Simulation summary

* ordered Ge0.5Si0.5O2 (Cmmm), +1.5% uniaxial strain along [100]: PBE0@PBE calculated smallest direct gap 5.718 eV
* Ga2AlN3 (P3m1), +3% uniaxial strain along [11-20], other dimensions held: LDA calculated smallest direct gap 2.249 eV; vs observed: Ga2AlN3 (alloy, P63mc): band gap = 4.09 eV (film, photoluminescence peak)
* InSbS3, two-dimensional (2D) nanosheet: HSE06@PBE calculated smallest direct gap 2.565 eV
* Hf3TiS8 (I-42m): GLLB-SC calculated smallest direct gap 1.503 eV
* alpha-Hg2MoO4: PBE0@PBE calculated smallest direct gap 3.382 eV
* ordered PbSe0.5Te0.5 (Pm), +3% biaxial strain in the (010) plane, other dimensions held: r2SCAN calculated smallest direct gap 1.080 eV; vs observed: unstrained PbSe0.5Te0.5 (alloy, Fm-3m): band gap = 0.3 eV (300 K, optical gap)
* h-BN (P63/mmc), +2% uniaxial strain along [11-20]: HSE06@PBE calculated smallest direct gap 4.736 eV; vs observed: BN (hexagonal (layered), P63/mmc): smallest direct gap = 6.42 eV (film, 300 K, photocurrent excitation spectroscopy)
* Li2TaNbO6 (R-3), +2.4% uniaxial strain along [0001], other dimensions held: HSE06@PBE calculated smallest direct gap 4.979 eV
* cubic perovskite LaAlO3: revTPSS calculated smallest direct gap 3.572 eV; vs observed: LaAlO3 (R-3c): band gap = 5.6 eV (single crystal, optical measurement)
* InGaAl2As3Sb (P2_1), at 3 GPa: HSE06 calculated smallest direct gap 1.566 eV
* Pb4S3Se (Imm2): PBE calculated smallest direct gap 0.954 eV
* ordered Na1.5Li1.5Bi (P3m1), on the lattice of Na3Li3Sb2: PBE calculated smallest direct gap 0.194 eV